Computed values

the Ti-Ni-Cu-Al compound TiNiCu₂Al₈ (P422) ((110) biaxial strain, ε = +2.4%) was studied in TPSS, where its density of states within about 0.4 eV of the Fermi level equals 0.452 states/eV per atom.
AlAsGa₃N₂P (Cm) was studied in PBEsol, where its energy of formation equals -0.48 eV per atom.
Nb4CoSi (P4/mcc) was studied in PBEsol, where its density of states within about 0.4 eV of the Fermi level equals 0.905 states/eV per atom.
SrCaTi₂O₆ (strontium calcium titanium oxide) (I4̄2m) (ε_biax = -4.5% in the (001) plane, all other strains zero) was studied in PET-OMat-S (machine-learned potential), where its energy relative to the unstrained cell equals 62.01 meV/atom and its mean in-plane stress, positive in tension equals -20.68 GPa.
Hf3Zr2C5 (R-3m) (+1% uniaxial strain along [0001]) was studied in PET-OMat-S (machine-learned potential), where its energy relative to the unstrained cell equals 1.469 meV/atom and its uniaxial stress, positive in tension equals 3.705 GPa.
Within r2SCAN, 8H-ZnS (P63mc) (+1% uniaxial strain along [0001]) is found to have a mean transverse strain of -0.250 %.
AlAsIn₂P₂ (P3m1) was studied in PBE, where its mean electron mass equals 0.06 electron masses.
CrGeMnP (Cm) was studied in MACE-MPA-0 (machine-learned potential) (remark: doubtful: it relaxed to a cell whose proportions differ from the given one's by over 8%), where its volume equals 13.0 Å³ per atom.
Within PBE+U, Mn₃O₁₄Pr₂Sb₃ (C2/m) is found to have a lattice constant a of 12.50 Å, a lattice constant b of 7.466 Å, a lattice constant c of 7.374 Å and a β of the conventional cell of 124.3 °.
Ge₂NbSi₂Ti₃ (Pmmm) was studied in LDA, where its computed band gap equals 0.00 eV.
A sheet of WNbTe4 (+1% biaxial strain in its plane) was studied in CHGNet 0.3.0 (machine-learned potential), where its energy relative to the unstrained cell equals 0.652 meV/atom and its mean in-plane stress, positive in tension equals 0.189 N/m.
ZrTaC2 (R-3m) (+2.4% uniaxial strain along [0001], other dimensions held) was studied in PW91, where its density of states within about 0.2 eV of the Fermi level equals 0.290 states/eV per atom and its mean Fermi velocity equals 7.172 10⁵ m/s.
Within PET-OMAD-S (machine-learned potential), O₆Si₂Sn (C222) (pressure: 2 GPa) is found to have a volume of 15.8 Å³ per atom.
Within r2SCAN, Zr₂TiPdSi₄ (zirconium titanium palladium silicide) (Pm) ((010) biaxial strain, ε = +2.4%) is found to have a computed band gap of 0.00 eV.
Within PBE, CoVO4 (Cmmm) (+2% biaxial strain in the (100) plane, other dimensions held) is found to have a density of states within about 0.2 eV of the Fermi level of 0.561 states/eV per atom and a mean in-plane stress, positive in tension of 10.64 GPa.
Sr₂ZrTiO₆ (strontium zirconium titanium oxide) (I4/m) ((110) biaxial strain, ε = +3%) was studied in PBEsol, where its computed band gap equals 2.41 eV.
OsIrS₄ (osmium iridium sulfide) (P2/m) (pressure: 0.5 GPa) was studied in rVV10, where its volume equals 18.2 Å³ per atom.
Within r2SCAN, rock-salt InN is found to have a shear modulus (Hill average) of 109.3 GPa, a Young's modulus (Hill average) of 274.2 GPa, an elastic constant C11 of 293.4 GPa, an elastic constant C12 of 132.3 GPa and an elastic constant C44 of 134.1 GPa.
MnS₂ (manganese sulfide) (Pnma) was studied in PBEsol, where its energy of formation equals -0.58 eV per atom. Experimentally, MnS2 (Pa-3) has a formation enthalpy of -210 kJ/mol, or -0.72 eV/atom (298 K, thermochemical tables).
Within MACE-MPA-0+D3(BJ) (machine-learned potential), BeCd₂HgTe₄ (beryllium cadmium mercury telluride) (Pmm2) is found to have a shear modulus (Hill average) of 13.94 GPa and a Young's modulus (Hill average) of 37.97 GPa.
Within PBEsol, GeSi (Imm2) is found to have a volume of 21.3 Å³ per atom.
Within LDA, rutile GeO₂ (P4₂/mnm) is found to have a hole mass (harmonic mean over directions) of 1.255 m_e.
Within PBEsol, FePt (Pm-3m) (remark: not the ground state) is found to have a density of states within about 0.2 eV of the Fermi level of 1.385 states/eV per atom, a mean Fermi velocity of 3.084 10⁵ m/s, a spin polarisation near the Fermi level of -81.74 % and a largest spin moment on one atom of 2.930 μB. When FePt (P4/mmm) is measured, the ordered moment is 2.8 μB (for Fe).
SnGe (tin germanide) (P6₃mc) was studied in r2SCAN, where its volume equals 28.7 Å³ per atom.
Within PBEsol, InAlO3 (R3) (-0.5% biaxial strain in the (0001) plane) is found to have a volume of 11.1 Å³ per atom.
Within SevenNet-l3i5 (machine-learned potential), MgZn₂O₃ (magnesium zinc oxide) (P3m1) (17% unlike-species pairs, P3m1 ordering) is found to have a volume of 12.4 Å³ per atom.
Within MACE-MPA-0 (machine-learned potential), Ta₈C₅ (tantalum carbide) (R3̄m) is found to have an elastic constant C44 of 71.25 GPa, a Poisson's ratio (Hill average) of 0.331, a longitudinal speed of sound in a polycrystal of 5.291 km/s, a transverse speed of sound in a polycrystal of 2.662 km/s and an elastic Debye temperature of 378.0 K.
Within SevenNet-0 (machine-learned potential), Hf₂N₄Si (R3m) (remark: doubtful: it relaxed to a cell whose proportions differ from the given one's by over 8%) is found to have a volume of 11.8 Å³ per atom.
Within PBEsol, wurtzite GaP (P63mc) (+0.8% biaxial strain in the (10-10) plane) is found to have a volume of 20.8 Å³ per atom. In the lab, unstrained GaP (F-43m) shows a volume of 20.24 Å³/atom (diffraction).
Within SevenNet-0 (machine-learned potential), Ba₂OTe (R3̄m) ((112̄0) biaxial strain, ε = +0.75%) is found to have an energy relative to the unstrained cell of -0.038 meV/atom and a mean in-plane stress, positive in tension of -0.025 GPa.
CdMg₄SSe₄ (Imm2) was studied in PET-MAD-S 1.6 (machine-learned potential), where its lowest optical phonon at the zone centre (negative if imaginary) equals 47.55 cm⁻¹.
Within SCAN, InP (indium phosphide) ((001) biaxial strain, ε = -4.5%) is found to have a volume of 24.4 Å³ per atom. Measurements on unstrained InP (F-43m) find a volume of 25.41 Å³/atom (diffraction).